Formula, Symmetry, System, Functional, Volume [Å³/atom], measured
cubic AuFe₄Zr, No. 216, -, HSE06, 14.8, -
BaSrBiBr, R-3m, -, PET-OMAD-S (machine-learned potential), 40.9, -
hexagonal Al₅C₃N, No. 186, uniaxially strained by +1% along [11-20], PET-OMAD-S (machine-learned potential), 11.4, unstrained Al5C3N (P63mc): volume = 11.22 Å³/atom (diffraction)
antifluorite potassium telluride, -, uniaxially strained by +1.5% along [001], r²SCAN, 46.0, unstrained K2Te (Fm-3m): volume = 46.50 Å³/atom (diffraction)